Calculated properties

Compound & Space group & Case & Theory & Result & lab value \\
\hline
Sr2AlSbO6 & Fm-3m & - & GGA-PBE & V/N 12.1 Å³/atom & - \\
silicon (Si) & - & nanosheet & GGA-PBEsol & average two-dimensional elastic modulus E_2D 70.36 N/m & - \\
L12 FeNi3 & - & - & GGA-PBEsol & V/N 10.6 Å³/atom & volume = 11.14 Å³/atom (diffraction) \\
SnGe4Si & P3m1 & -2.25% biaxial strain in the (11-20) plane & r²SCAN & lowest zone-center optical phonon frequency (negative if imaginary) 45.25 cm^-1 & - \\
HfZrC2 & R-3m & - & GGA-PBEsol & V/N 12.5 Å³/atom & - \\
CdZn3S2Te2 & P-4m2 & - & r²SCAN & effective mass of electrons 0.13 m0 & - \\
sodium ferrite (NaFeO2) & No. 12 & +0.75% biaxial strain parallel to (001) & GGA-PBE & d_max from O to its first coordination shell 2.116 Å; ε_⊥ (normal to the (001) plane) -0.398 % & - \\
Si3Ge2C3 & Cmm2 & +0.75% biaxial strain in the (001) plane & PET-MAD-S 1.6 (machine-learned potential) & energy difference ΔE with respect to the unstrained lattice 1.363 meV per atom; half-trace of the in-plane stress tensor (compression negative) 2.109 GPa & - \\
Cu7In4Pd & No. 164 & - & GGA-PBEsol & V/N 14.8 Å³/atom & - \\
Bi4ClO4P & No. 12 & - & GGA-PBEsol & avg. NN distance at the Cl site (22 neighbors) 3.611 Å & - \\
boron nitride (BN) & No. 42 & +2.4% biaxial strain parallel to (010) & LDA & calculated direct band gap 4.172 eV & BN (hexagonal (layered), P63/mmc): smallest direct gap = 6.42 eV (film, 300 K, photocurrent excitation spectroscopy) \\
Pb2MgF6 & P-3m1 & - & GGA-PBEsol & calculated band gap 4.40 eV & - \\